Q: What does DFT (PBEsol) give for La2Br4ICl [Amm2] (+2.4% shear strain between [010] and [100])?
A: The static relative permittivity is 8.7.

Q: What does GW (G0W0@r²SCAN) give for ZnPbF6 [R-3] (+3% uniaxial strain along [1-100])?
A: The calculated direct band gap is 5.076 eV.

Task: estimate the vdW-DF2 result for K4Ta3NbO12 [Im-3m].
Answer: E_f -3.03 eV atom⁻¹

Q: What does DFT (PBEsol) give for AgLi2AsS4 [I-42m, no. 121]?
A: The volume is 20.3 Å3/atom.

Task: estimate the r2SCAN meta-GGA result for Al2Cs2As2S [C2/m, no. 12] (pressurized to 4 GPa) (remark: without LO-TO splitting).
Answer: top zone-centre optical mode 460 cm^-1

Task: estimate the r2SCAN meta-GGA result for Ca2Mg2Si3Ge3 [Pm].
Answer: volume 23.1 Å3/atom

Task: estimate the BEEF-vdW result for Cu2C4N2H4IBr [P1] (remark: doubtful).
Answer: conduction-band effective mass 2.91 mₑ

Q: What does RPA@r²SCAN give for HfZn3 [Pm-3m]?
A: The E_f is -0.16 eV atom⁻¹.

Q: What does DFT (PBEsol) give for V6WO12 [R-3] (on the lattice of In6WO12)?
A: The magnetic moment per atom is 0.63 Bohr magnetons per atom.

Q: What does PET-OMat-S (machine-learned potential) give for Al3In4Sb3As4 [R3m, no. 160]?
A: The elastic modulus C44 is 22.32 GPa, the isotropic Poisson ratio (VRH) is 0.278, the empirically estimated Vickers hardness is 3.703 GPa, the polycrystalline longitudinal elastic wave velocity v_l is 4.072 km s⁻¹, the transverse elastic wave velocity in the polycrystal is 2.257 km s⁻¹ and the elastic Debye temperature θ_D is 241.7 K.

Q: What does DFT-LDA give for TlRb2SbO4 [Imm2, no. 44]?
A: The E_f is -1.41 eV atom⁻¹.

Q: What does DFT (PBEsol) give for NbHfC2 [R3m, no. 160]?
A: The E_f is -0.58 eV atom⁻¹.

Measurements on SrCO3 (Pnma) find a highest zone-centre phonon of 1546 cm⁻¹ (298 K, Raman spectroscopy).
Task: estimate the DFT (PBEsol) result for SrCO3 [R3m, no. 160] (remark: without LO-TO splitting).
Answer: top zone-centre optical mode 1428 cm^-1

Task: estimate the r2SCAN meta-GGA result for TlRbTeSe4 [Cm, no. 8] (using the KTlTeSe4 cell parameters) (remark: without LO-TO splitting).
Answer: top zone-centre optical mode 258 cm^-1

Task: estimate the HSE06 hybrid DFT result for AlZnTa [P4/nmm, no. 129] (remark: doubtful: it includes the strain energy of another functional's geometry).
Answer: E_f -0.12 eV atom⁻¹

Experimentally, PtK2Cl4 (P4/mmm) has a highest zone-centre phonon of 333 cm⁻¹ (vibrational spectroscopy).
Task: estimate the r2SCAN meta-GGA result for PtK2Cl4 [P4/mmm, no. 123] (remark: without LO-TO splitting).
Answer: top zone-centre optical mode 329 cm^-1

Q: What does DFT (PBEsol) give for Mg2NaCsAs2 [P4mm, no. 99] (remark: doubtful)?
A: The static relative permittivity is 13.7.

Task: estimate the TM result for Al6As5Sb [P-4m2, no. 115] (pressurized to 2 GPa).
Answer: volume 23.0 Å3/atom

Task: estimate the DFT (PBEsol) result for Zn2BeMnO4 [I-42m, no. 121] (uniaxial strain ε = -1.6% along [110]) (remark: without LO-TO splitting).
Answer: top zone-centre optical mode 669 cm^-1

Task: estimate the DFT (PBEsol) result for YAlTe3 [P21/m] (remark: doubtful).
Answer: conduction-band effective mass 0.39 mₑ

Task: estimate the HSE06 hybrid DFT result for FePt4 [C2/m].
Answer: calculated band gap E_g 0.00 eV

Task: estimate the vdW-DF-cx result for FrPtF6 [R-3m] (+2% biaxial strain in the (0001) plane).
Answer: N(E) within ~0.2 eV of E_F 1.712 states/eV per atom

Task: estimate the DD-r²SCANH result for Cd3Mg2S4Se [Imm2, no. 44].
Answer: calculated direct band gap 3.329 eV

Task: estimate the MS-PBEl result for Zr2N [P42/mnm].
Answer: N(E) within ~0.2 eV of E_F 0.477 states/eV per atom

Task: estimate the HSE06 hybrid DFT result for CuAg2SiTe4 [I-42m, no. 121] (uniaxial strain ε = +3% along [001]).
Answer: calculated band gap E_g 0.00 eV

Task: estimate the DFT (PBEsol) result for WCd2MgN4 [I-42m, no. 121].
Answer: calculated direct band gap 2.184 eV

Q: What does PET-MAD-S 1.6 (machine-learned potential) give for GaCa2Si [Amm2, no. 38]?
A: The volume is 25.0 Å3/atom.

Q: What does TASK give for CdCs2Cl3I [I4mm, no. 107]?
A: The calculated direct band gap is 4.090 eV.

Task: estimate the HSE06 hybrid DFT result for AuGeAs2 [C2/m, no. 12] (pressurized to 10 GPa).
Answer: calculated band gap E_g 0.00 eV

Q: What does HISS give for Lu4S4TeSe [C2/m, no. 12]?
A: The calculated band gap E_g is 2.94 eV.

Q: What does WC give for ScCsO2 [P63/mmc, no. 194]?
A: The conduction-band effective mass is 0.44 mₑ.

Q: What does r2SCAN meta-GGA give for GaZr2N [R-3m, no. 166]?
A: The calculated band gap E_g is 0.00 eV.